First-principles data

At the TM level, RbBrF6 (R-3m) (+3% biaxial strain in the (10-10) plane) shows a volume of 16 Å³ per atom.
At the HSE level, cubic sodium (#229) (biaxially strained by -1.5% in the (111) plane) (remark: doubtful: the k-mesh, or the interpolation on it, may be too coarse) shows a volume of 37 Å³ per atom. In experiments on unstrained Na (Im-3m), the volume is 37.71 Å³/atom (5 K, diffraction).